First-principles data

DFT (PBEsol) predicts that AsNb (I4$_{1}$md) (uniaxial [100] strain of +3%) has an elastic strain energy of 8.703 meV atom⁻¹ and a uniaxial stress (+ tensile, − compressive) of 5.431 GPa.

DFT (PBEsol) predicts that O$_{3}$Sc$_{2}$ (R-3c) has a lowest zone-centre optic mode frequency (negative when imaginary) of 205.4 cm-1 and an average high-frequency dielectric constant of 4.827. Experiment gives O3Sc2 (Ia-3) an electronic permittivity of 3.96 (square of refractive index).

vdW-DF2 predicts that Br$_{4}$MnNi (P4/nbm) has an E$_{f}$ of -0.83 eV atom⁻¹.

rev-vdW-DF2 gives MoO$_{3}$ (Cmcm) ((010) in-plane biaxial strain of -2.4%, no out-of-plane cell relaxation) an elastic strain energy of 21.05 meV atom⁻¹ and a half-trace of the in-plane stress tensor (compression negative) of -10.84 GPa.

DFT (PBEsol) predicts that InPd (Pm-3m) has a DOS within ~0.2 eV of E$_{F}$ of 0.353 states/eV per atom and an average v$_{F}$ of 10.31 10⁵ m/s.

GW (G0W0@PBE) gives cubic perovskite CsCaF3 (Pm-3m) a theoretical E$_{g}$ of 10.56 eV.

DFT (PBE) predicts that Cu$_{2}$HfSi$_{4}$Zr (P4mm) has an E$_{f}$ of -0.50 eV atom⁻¹.

DFT (PBEsol) gives SnGe2Si3N8 (Pm) (-1% uniaxial strain along [100]) a maximum distance from Sn to its first-shell neighbors of 2.034 Å and an average lateral strain of 0.276 %.

HSE06@PBE gives ZrSe2 (Pca21) a theoretical minimum vertical band gap of 1.713 eV. Experimentally, ZrSe2 (P-3m1) has a smallest direct gap of 1.61 eV.

r2SCAN+rVV10 gives C$_{3}$GeSi$_{3}$Sn (P3m1) (under 3 GPa) a DOS within ~0.2 eV of E$_{F}$ of 0.193 states/eV per atom.

GFN1-xTB (tight binding) predicts that GeN$_{4}$Si$_{2}$ (P2$_{1}$/m) (uniaxial [001] strain of -0.5%) has a directionally averaged hole effective mass (harmonic mean) of 2.043 mₑ, an elastic strain energy of 0.195 meV atom⁻¹ and a uniaxial stress (+ tensile, − compressive) of -1.049 GPa.

DFT (PBEsol) predicts that Sc2GaY2N5 (I4/mmm) (+0.5% uniaxial strain along [100]) has a volume per atom of 12.4 Å³/atom.

BLYP gives Heusler Ga$_{2}$IrLi ((001) in-plane biaxial strain of +3%, no out-of-plane cell relaxation) a theoretical E$_{g}$ of 0.00 eV. Experiment gives unstrained Ga2IrLi (Fm-3m) a band gap of 0 eV (a metal, no gap).

DFT (PBEsol) gives Cd$_{3}$MnS$_{4}$ (Pmm2) a volume per atom of 23.4 Å³/atom.

DFT (PBEsol) gives BCCo$_{2}$Fe$_{2}$ (Pm) (uniaxial [100] strain of +3%) a volume per atom of 9.3 Å³/atom.

MACE-MPA-0 (machine-learned potential) predicts that Al$_{8}$CoNi$_{7}$ (Pmmm) (biaxial ε$_{∥}$ = +0.5%, (001) plane) has an elastic strain energy of 0.327 meV atom⁻¹ and a half-trace of the in-plane stress tensor (compression negative) of 0.884 GPa.

MACE-MPA-0 (machine-learned potential) predicts that Ga<sub>3</sub>AlP<sub>2</sub>Bi<sub>2</sub> (Amm2) (remark: doubtful: it relaxed to a cell whose proportions differ from the given one's by over 8%) has an isotropic shear modulus μ (Hill approximation) of 20.46 GPa, a Young's modulus E in the Hill approximation of 54.56 GPa, a Poisson's ratio ν$_{H}$ in the Hill approximation of 0.334, a longitudinal sound velocity v$_{l}$ (polycrystalline) of 3.805 km/s, a transverse sound velocity v$_{t}$ of the polycrystalline aggregate of 1.902 km/s and an elastic-constant Debye temperature T$_{D}$ of 213.7 K.

HSE06@PBE gives GeO$_{6}$Si$_{2}$ (C222) (biaxial ε$_{∥}$ = -0.8%, (001) plane) a theoretical minimum vertical band gap of 6.609 eV.

r2SCAN meta-GGA gives Co$_{3}$RuSi$_{8}$ (R-3m) a unit-cell parameter a of 3.755 Å, a c-axis lattice parameter of 38.53 Å, a ρ of 5.321 g/cc, a mean nearest-neighbour (NN) spacing of 2.290 Å, a minimum first-shell distance around Si of 2.234 Å and a maximum distance from Si to its first-shell neighbors of 2.690 Å.

r2SCAN meta-GGA predicts that Co$_{2}$Ge$_{6}$Pt (Immm) has a DOS within ~0.2 eV of E$_{F}$ of 0.299 states/eV per atom.

DFT (PBEsol) gives HfN (F-43m) an E$_{f}$ of -1.62 eV atom⁻¹. Measurements on HfN (B1, Fm-3m) find a formation enthalpy of -1.91 eV/atom (298 K).

PBE+D3 gives BiF$_{10}$P (P-1) (remark: doubtful: it includes the strain energy of another functional's geometry) an E$_{f}$ of -2.13 eV atom⁻¹.

DFT (PBEsol) gives Sb$_{2}$Se$_{3}$ (P6$_{1}$) (cell parameters taken from In$_{2}$Se$_{3}$) a theoretical E$_{g}$ of 0.52 eV. When unstrained Sb2Se3 (Pnma) is measured, the band gap is 1.15 eV.

DFT (PBEsol) predicts that CuGa$_{5}$Se$_{8}$ (P-42m) (cell parameters taken from CuIn$_{5}$Se$_{8}$) has a mean nearest-neighbour (NN) spacing of 2.464 Å and an average Ga-site bond length (4 nearest neighbors) of 2.502 Å.

GLLB-SC gives a freestanding sheet of S$_{5}$SeW$_{3}$ (+2.25% uniaxial strain along the shortest lattice vector) an electron band mass of 0.29 mₑ.

Stillinger-Weber (force field) gives a sheet of MoTe2 (-0.5% biaxial strain in its plane) an elastic strain energy of 0.619 meV atom⁻¹ and an average in-plane stress σ$_{2D}$ (+ tensile, − compressive) of -0.543 N/m.

DFT (PBEsol) gives rock-salt NSc (Fm-3m) a volume per atom of 11.1 Å³/atom. Experiment gives it a volume of 10.94 Å³/atom (diffraction).

PET-MAD-S 1.6 (machine-learned potential) predicts that HfMoN$_{4}$Nb$_{2}$ (Cm) (uniaxial [001] strain of -0.75%) has a volume per atom of 10.6 Å³/atom.

SCAN gives O$_{2}$Si (I4$_{1}$/amd) a volume per atom of 8.5 Å³/atom. As measured, O2Si (P3221) has a volume of 13.03 Å³/atom (diffraction).

MS2 predicts that Si$_{2}$Sn (C2/m) has a theoretical E$_{g}$ of 0.66 eV.

PET-MAD-S 1.6 (machine-learned potential) gives TiW$_{3}$ (P2/m) (uniaxial [001] strain of -0.75%) an elastic strain energy of 0.704 meV atom⁻¹ and a uniaxial stress (+ tensile, − compressive) of -1.861 GPa.

optB88-vdW gives PdPtSe$_{4}$ (P2$_{1}$/c) (biaxial ε$_{∥}$ = +0.5%, (001) plane) a volume per atom of 23.5 Å³/atom.